Task: estimate the MS0 result for Al$_8$SiCN$_4$S$_2$ (Amm2, no. 38) (-4.5% [100] uniaxial strain).
Answer: density of states N(E) averaged over approximately E$_F$ ± 0.4 eV 0.098 states/eV per atom

Task: estimate the r2SCAN result for AgFeRh$_4$Al$_2$ (P4/mmm, no. 123).
Answer: bulk modulus 202 GPa

Q: What does r2SCAN give for Sc$_4$ZrO (C2/c, no. 15) (+1.5% [100] uniaxial strain)?
A: The volume is 20 Å³ per atom.

Task: estimate the PET-OMat-S (machine-learned potential) result for MnFe$_2$Pb$_3$ (Cmmm, no. 65) (remark: without LO-TO splitting).
Answer: maximum zone-center phonon frequency (no LO-TO splitting) 202 1/cm

Q: What does HSE06 give for Cu$_2$ZnGeSTe$_3$ (Cm, no. 8) (remark: doubtful)?
A: The theoretical E$_{gap}$ is 0.5 eV.

Q: What does HSE06 give for Mg$_2$Sc$_2$Pd$_3$Pt$_9$ (Fmm2, no. 42) (remark: doubtful: it includes the strain energy of another functional's geometry)?
A: The heat of formation is -0.9 eV atom⁻¹.

Task: estimate the HSE06+D3 result for C6H8B2O4 (P-1).
Answer: cell length a 4.913 Å, b 5.276 Å, unit cell dimension c 7.260 Å, crystallographic density D$_x$ 1.538 g cm⁻³ and mean nearest-neighbor separation 1.102 Å
When it is measured, a = 4.989, b = 5.305, c = 7.368 Å (293 K, X-ray diffraction, on the paper's own axes).

Q: What does LDA give for alpha-PbO2-type GeO$_2$ (Pbcn, no. 60) (-3% isotropic strain within the (010) plane)?
A: The ΔE vs. the undeformed cell is 23.81 meV per atom and the average in-plane stress (tensile positive) is -14.02 GPa.

Task: estimate the r2SCAN result for SrN (C2/m, no. 12).
Answer: volume 22 Å³ per atom

Q: What does PBEsol give for KCaPO$_4$ (P2$_1$/c, no. 14)?
A: The CBM effective mass is 0.57 m₀.

Task: estimate the PBEsol result for Zr$_2$PdAuGa$_4$ (Amm2, no. 38).
Answer: heat of formation -0.6 eV atom⁻¹

Q: What does vdW-DF3-opt1 give for MgCd$_3$SSe$_3$ (P3m1, no. 156) (-1.5% isotropic strain within the (0001) plane)?
A: The CBM effective mass is 0.10 m₀.

Q: What does HSE03 give for LaPdPtGe2 (F222) (I-4m2 order)?
A: The theoretical E$_{gap}$ is 0.0 eV.

Task: estimate the MS1 result for La2Al2Ge (Cmcm) (remark: doubtful: it includes the strain energy of another functional's geometry).
Answer: heat of formation -0.7 eV atom⁻¹

Task: estimate the WC result for RhAgCu$_2$ (Pmm2, no. 25).
Answer: volume 13 Å³ per atom

Task: estimate the PBEsol result for Pb$_2$ZrSnO$_6$ (Pm, no. 6).
Answer: volume 14 Å³ per atom

Q: What does PET-OMat-S (machine-learned potential) give for In$_4$BNAs$_4$ (R3m, no. 160)?
A: The heat of formation is 0.2 eV atom⁻¹.

Task: estimate the EAM (force field) result for W$_3$MoCu$_2$Al$_{10}$ (P4/mmm, no. 123).
Answer: c$_{44}$ 44.10 GPa, Poisson's ratio (Voigt–Reuss–Hill average) 0.374, longitudinal wave velocity of the polycrystalline aggregate 4.780 km s⁻¹, transverse sound velocity v$_t$ of the polycrystalline aggregate 2.147 km s⁻¹ and Θ$_D$ (elastic) 285.3 K

Task: estimate the r2SCAN result for MgFePdPt (Pmma, no. 51) (ordered Pmma structure with 75% unlike-atom pairs).
Answer: magnetic moment per atom 0.9 μB/atom

Q: What does r2SCAN give for MgLa2CoC (P4/mmm) (at 6 GPa)?
A: The cell length a is 5.327 Å, the unit cell dimension c is 3.601 Å, the crystallographic density D$_x$ is 6.062 g cm⁻³, the mean nearest-neighbor separation is 2.429 Å, the shortest Mg–X distance (X in the first shell) is 3.215 Å and the maximum first-shell bond length around magnesium is 4.175 Å.

Task: estimate the r2SCAN result for KLiZn3O4 (Cm) (+1% biaxial strain in the (001) plane).
Answer: CBM effective mass 0.32 m₀

Task: estimate the rVV10 result for Ta$_5$Ru (Cmmm, no. 65) (+4.5% shear deformation between [010] and [100]).
Answer: density of states N(E) averaged over approximately E$_F$ ± 0.2 eV 0.794 states/eV per atom, ΔE vs. the undeformed cell 8.276 meV per atom and shear stress component 3.546 GPa

Q: What does LAK give for NbMo2CrN4 (P3m1) (P3m1 order with 14% unlike pairs) (remark: doubtful: it includes the strain energy of another functional's geometry)?
A: The energy per atom referenced to the P3m1-ordered phase with 9% unlike pairs is -2.706 meV per atom.

Q: What does PBEsol give for CoPt$_2$Pd (P4/mmm, no. 123) (keeping the CoPt$_2$Ni lattice)?
A: The density of states N(E) averaged over approximately E$_F$ ± 0.2 eV is 1.153 states/eV per atom, the average Fermi velocity is 3.741 10⁵ m/s, the DOS spin polarization near E$_F$ is -10.53 %, the largest on-site spin moment is 1.814 Bohr magnetons and the local orbital moment on the most magnetic species is 0.044 Bohr magnetons.